DFT results

PET-OMat-S (machine-learned potential) run on trigonal Cd4 S1 Se1 Te2 [P3m1, no. 156], neutral Cd vacancy (next to 4 Te), 32-atom cell, from the pure elements finished: defect formation energy = 2.06 eV
r²SCAN+rVV10 run on orthorhombic Mo1 O6 W1 [Pmn21, no. 31] finished: mean electron mass = 0.82 electron masses
PBE run on Rh, thin (111)-oriented layer, about 11 Å thick, with Pt for the outermost Rh finished: work function = 5.54 eV
r²SCAN+D3(BJ) run on β-LiAl [Fd-3m, no. 227], (110) slab, 15.7 Å film finished: work function = 4.10 eV
revPBE+D3(BJ) run on hexagonal As1 Ca1 Hg1 [P-62m, no. 189] (remark: doubtful: it includes the strain energy of another functional's geometry) finished: energy of formation = -0.66 eV per atom
PBEsol run on α-LiGaO2 [R-3m, no. 166] finished: volume = 8.9 Å³ per atom [measured: LiGaO2 (Pna21): volume = 10.75 Å³/atom (diffraction)]
r2SCAN run on hexagonal Be3 Ga1 [P-6m2, no. 187], neutral Ga vacancy, 48-atom cell finished: density of states within about 0.4 eV of the Fermi level = 0.209 states/eV per atom
HSE06@PBE run on InAlN2 [P3m1], (11-20) surface, 5.0 Å film finished: calculated band gap = 1.65 eV [measured: Al0.5In0.5N (alloy, wurtzite, P63mc): optical gap = 2.56 eV (film, sputtered on sapphire, degenerate n-type 10^20-10^21 cm-3, Burstein-Moss shifted)]
PBE run on C1 Hf1, thin (001)-oriented layer, about 12 Å thick, with W for the outermost Hf finished: density of states within about 0.2 eV of the Fermi level = 0.524 states/eV per atom
PBE run on rhombohedral Mo3 Ta1 W1 Y1 [R3m, no. 160] finished: energy of formation = 0.09 eV per atom
vdW-DF-cx run on GeSiO4 [P21/c], (001) surface, 4.7 Å film finished: ionization potential = 8.09 eV
PBE+D3(BJ) run on monoclinic Sb4 Se3 Te3 [Pm, no. 6], nanosheet, 3 layers (remark: doubtful) finished: ionization potential = 5.18 eV
HSE06 run on trigonal Pt1 S2 [P-3m1, no. 164], nanosheet, 1 layer finished: ionization potential = 7.10 eV
PBEsol run on orthorhombic Al1 As5 Ga4 [Imm2, no. 44] finished: energy of formation = -0.33 eV per atom
PBEsol run on hexagonal Mo3 N4 Ti1 [P-6m2, no. 187], Mn-for-Mo substitution (site 2 of 2), 1 in 12 finished: substitution energy = 0.83 eV
LDA run on hexagonal Al3 Ga1 N4 [P63mc, no. 186] (remark: doubtful: it includes the strain energy of another functional's geometry) finished: energy of mixing from GaN and AlN in the P63mc structure = 2.339 meV/atom